DFT results

At the HSE06 hybrid DFT level, monoclinic TaRbOBr2Cl2 [C2] shows a computed smallest direct gap of 3.38 eV, a computed band-gap energy (incl. SOC) of 3.23 eV and a computed lowest direct energy gap with spin–orbit effects of 3.23 eV. In experiments on SrBPO5 (P3121), the volume is 11.75 Å³/atom (diffraction). At the r2SCAN meta-GGA level, SrBPO5 [P3121] shows a cell volume per atom of 11.6 Å³/atom. According to r2SCAN meta-GGA, La2TiRh3As4 [P-4m2] has a formation energy of -1.10 eV/atom. At the r2SCAN + SOC level, triclinic C8H8Cl2CuNO2 [P-1] shows a spin splitting of the valence band of 0.00 meV, a valence-band linear Rashba/Dresselhaus spin-splitting coefficient of 0.00 eV Å, a CB spin splitting of 0.00 meV and a spin-splitting coefficient α for conduction electrons of 0.00 eV Å. At the r2SCAN+rVV10 shifted to the HSE06 gap level, cubic K3AsSe3 [P213] shows an energy at which direct absorption first reaches 10 per micrometre of 3.09 eV, an α_direct at λ = 589 nm of 0.00 per μm and an ideal solar cell efficiency for a 0.5 μm thick absorber with direct absorption only of 4.4 %. According to r2SCAN meta-GGA, orthorhombic Rh4Sc3As4 [Immm] has a mean Bader charge on scandium atoms of 1.61 e, a mean Bader charge on rhodium atoms of -0.53 e and a mean Bader charge on arsenic atoms of -0.67 e. According to r2SCAN meta-GGA, Ti2Ru5SiB2 [P4/mbm] has a cell volume per atom of 12.2 Å³/atom. At the r2SCAN meta-GGA level, monoclinic CaZn2O10P2 [C2/c] shows a number of 3d electrons per zinc atom in filled states of 9.9, a normalized first moment of the occupied Zn 3d projected density of states about the VBM of -3.91 eV, a number of 3p electrons per phosphorus atom in filled states of 1.0, a normalized first moment of the occupied P 3p projected density of states about the VBM of -4.86 eV, a number of 2p electrons per oxygen atom in filled states of 4.9 and a normalized first moment of the occupied O 2p projected density of states about the VBM of -3.09 eV. At the r2SCAN+U+rVV10 level, monoclinic GaFeCl6 [Cm] shows a hole mass parallel to the c-axis of 3.3 m₀ and a m_h* along b of 10 m₀. According to r2SCAN meta-GGA, tetragonal Ni15TiSi4 [P4/mmm] has a nearest-neighbour Ni–Ni distance of 2.44 angstrom, a shortest Ni–Si distance of 2.44 angstrom and a shortest Ti–Ni distance of 2.47 angstrom. At the r2SCAN meta-GGA level, Mg2PdAu4Zn [P4/mmm] shows a Pd 4d partial density of states at the Fermi level per eV per Pd atom of 0.28, an Au 5d partial density of states at the Fermi level per eV per Au atom of 0.072 and a Zn 3d partial density of states at the Fermi level per eV per Zn atom of 0.004. According to r2SCAN+rVV10, monoclinic V3Nb5S20 [Cm] has a net magnetic moment μ of 0.00 Bohr magnetons per atom.